Computed values

| Formula | Symmetry | Case | Theory | Remark | Result | measured |
|---|---|---|---|---|---|---|
| orthorhombic tridymite (O2Si) | No. 20 | +2.4% uniaxial strain along [100] | LDA | - | E(ε) − E(0) 1.464 meV atom⁻¹; σ (uniaxial, tension positive) 1.478 GPa | - |
| cubic BaTiO3 | Pm-3m | +1% uniaxial strain along [110] | PW91+U | - | volume 13.4 Å^3/atom | unstrained BaTiO3 (Pm-3m): volume 12.89 Å³/atom (diffraction) |
| ordered Si1.5Ge0.5C | No. 156 | at 1.5 GPa | PBEsol | doubtful: the cell's symmetry or starting geometry may have kept it from a lower structure | shortest Si–neighbor distance in the first coordination shell 1.867 Å | - |
| Pb2Pd | No. 140 | - | LDA | - | mean density of states in a window of roughly ±0.2 eV centred on EF 0.508 states/eV per atom | - |
| ordered Ba0.5Sr0.5HfO3 | No. 123 | - | LAK | - | electron band mass 0.48 m₀ | - |
| Al | - | at 6 GPa | LDA | - | mean density of states in a window of roughly ±0.2 eV centred on EF 0.367 states/eV per atom; average vF 14.79 10⁵ m/s | - |
| ordered In0.5Ga0.5P0.5As0.5 | No. 160 | - | LDA | - | unit cell dimension a 4.035 Å; cell length c 19.96 Å; ρ_calc 5.140 g cm⁻³; nearest-neighbor distance averaged over all atoms 2.448 Å; shortest P–neighbor distance in the first coordination shell 2.430 Å; maximum first-shell P–neighbour separation r_max 2.524 Å | - |
| GaN4Sc2Y | No. 160 | on the lattice of YSc2InN4 | PBE | - | nearest-neighbor distance averaged over all atoms 2.304 Å; mean distance between the gallium site and the 6 closest atoms 2.274 Å | - |
| CaNdO5V2 | No. 123 | - | r²SCAN+rVV10 | - | spin polarization P close to the Fermi level 83.98 %; maximum spin magnetic moment on a single atom 2.820 Bohr magnetons | - |
| Mg3P4Sb2 | No. 215 | +2.4% biaxial strain in the (001) plane | r2SCAN | without LO-TO splitting | maximum zone-center phonon frequency (no LO-TO splitting) 319 cm^-1 | - |
| AlCuPt | No. 156 | - | PET-OMat-S (machine-learned potential) | - | G_Hill 48.47 GPa; isotropic Young's modulus in the Voigt–Reuss–Hill (VRH) scheme 130.7 GPa; single-crystal elastic constant C11 192.8 GPa; single-crystal elastic constant C12 110.0 GPa; single-crystal elastic constant C13 108.8 GPa; single-crystal elastic constant C33 265.1 GPa | - |
| CoO2Zn | No. 156 | - | PET-OMat-S (machine-learned potential) | not the ground state | G_Hill 35.32 GPa; isotropic Young's modulus in the Voigt–Reuss–Hill (VRH) scheme 97.29 GPa; single-crystal elastic constant C11 183.3 GPa; single-crystal elastic constant C12 118.8 GPa; single-crystal elastic constant C13 97.31 GPa; single-crystal elastic constant C33 197.0 GPa | - |
| ordered CsGeCl1.5I1.5 | No. 115 | - | PBE | - | lowest optical-branch frequency at the BZ center (negative for an imaginary mode) -178.9 cm^-1 | - |
| Y2ScAlO6 | P-6m2 | at 6 GPa | MS2 | - | harmonic mean of the directional hole effective masses 1.397 m₀ | - |
| ordered Ca3AsCl1.5Br1.5 | No. 115 | - | PBEsol | - | energy relative to the ordered Pmmm structure -2.663 meV atom⁻¹ | - |
| ordered Sn1.5Ge0.5SiN4 | No. 6 | -1% biaxial strain in the (100) plane | PBE | doubtful | harmonic mean of the directional hole effective masses 1.512 m₀ | - |